Calculated properties

cadmium(II) chloride (R-3m, no. 166), freestanding sheet, 3-layer slab by r2SCAN+D3(BJ) (remark: doubtful) -> directional harmonic mean hole mass ⟨1/mh*⟩⁻¹ 4.504 mₑ
In3Se2S (Cm, no. 8) by r2SCAN+D3(BJ) -> average layer-to-layer distance 8.348 Å
intermetallic LaAc3, (111)-oriented film, roughly 9 Å in thickness, outermost Ac sites occupied by Sc by DFT-PBEsol -> ⟨dNN⟩ 3.378 Å, thickness t measured between outermost atomic centres 5.730 Å, nearest-neighbour distance from a substitution site to the rest of the slab 3.237 Å
ordered Sn0.125Ge0.875Se0.625Te0.25S0.125 (Pm, no. 6) by rev-vdW-DF2 -> directional harmonic mean hole mass ⟨1/mh*⟩⁻¹ 0.414 mₑ, mixing energy relative to SnGe7Se5Te3 and SnGe7Se5S3 in the Pm structure 6.937 meV atom⁻¹
GeSiO4 (C2221), (110) surface, 10.0 Å film by HSE06@PBE -> computed minimum direct band gap 5.561 eV
Al3AsSb2 (Imm2, no. 44), (010) surface, d_slab = 19.0 Å by PBE0@PBE -> ionization potential 5.58 eV
ZrTiO4 (C2/m), (110) surface, 7.4 Å film by r2SCAN+D3(BJ) (remark: doubtful: it includes the strain energy of another functional's geometry) -> surface formation energy 0.95 J m-2
Y2GeSiO7 (Cm, no. 8), fluorine-on-oxygen substitution (site 5 of 5), 1 of 21 replaced by DFT-PBE -> ΔE_sub 1.65 eV
ordered W0.5Mo0.5O2 (Cm, no. 8) by PBE+D3(BJ) -> average layer-to-layer distance 4.982 Å
PtPdGe2 (platinum palladium germanide) (Pmc21, no. 26), (010) surface, d_slab = 6.2 Å by PET-OMAD-S (machine-learned potential) -> surface formation energy 1.72 J m-2
wurtzite gallium(III) nitride (P63mc, no. 186), (10-10) surface, d_slab = 11.2 Å by RPBE+D3 -> conduction band minimum below the vacuum level 4.02 eV [measured: electron affinity = 4.06 eV ((10-10) face, scanning tunnelling spectroscopy in vacuum)]
In5Sb4Bi (Imm2, no. 44), (100) surface, d_slab = 4.7 Å by MACE-MPA-0 (machine-learned potential) -> surface formation energy 0.31 J m-2